Computed values

AuCuSn8 (space group C222), uniaxial [010] strain of +1.6% by DFT (PBE) -> mean atomic volume 25.6 Å3/atom
AsHg2I (space group P3m1) by PBE+D3(BJ) -> E_f -0.08 eV atom⁻¹
CdFe2O4 (space group I4_1/amd) by MS2 -> calculated smallest direct gap 1.357 eV [observed: CdFe2O4 (alloy, Fd-3m): smallest direct gap 2.1 eV (film, 130 nm, optical absorption)]
fluorite-type Ga2Pt, under biaxial strain of +1.6% in the (001) plane, other dimensions fixed by SevenNet-0 (machine-learned potential) -> energy relative to the unstrained structure 5.096 meV per atom, average of the two in-plane principal stresses (tension taken as positive) 2.852 GPa
V2W5N7 (space group Amm2), +1.5% shear strain between [010] and [001] by DFT (PBE) -> density of states N(E) averaged over approximately E_F ± 0.4 eV 0.502 states/eV per atom, energy relative to the unstrained structure 1.622 meV per atom, shear stress 3.498 GPa
HfZr3 (space group P-6m2) by DFT (PBE) -> density of states N(E) averaged over approximately E_F ± 0.2 eV 0.964 states/eV per atom, mean Fermi velocity ⟨v_F⟩ 3.091 10⁵ m/s
LiCuZr4Sb6 (space group I-42m) by PET-OMat-S (machine-learned potential) -> mean atomic volume 22.6 Å3/atom
MoO12W3 (space group I4mm), -1.2% equibiaxial strain in (001) by PW91 -> calculated smallest direct gap 0.280 eV
Nb4Pd3P8 (space group P-4m2), at 12 GPa by DFT (PBE) -> density of states N(E) averaged over approximately E_F ± 0.4 eV 0.399 states/eV per atom
SeTeZn2 (space group P3m1) by DFT (PBEsol) -> calculated band gap 0.47 eV [observed: ZnSe0.5Te0.5 (alloy, F-43m): band gap 2.12 eV]
S2Zr, nanosheet, biaxially strained in plane by +3% by GFN1-xTB (tight binding) -> calculated band gap 0.67 eV
NiInSn (space group P3m1) by DFT (PBEsol) -> density of states N(E) averaged over approximately E_F ± 0.2 eV 0.437 states/eV per atom, mean Fermi velocity ⟨v_F⟩ 7.067 10⁵ m/s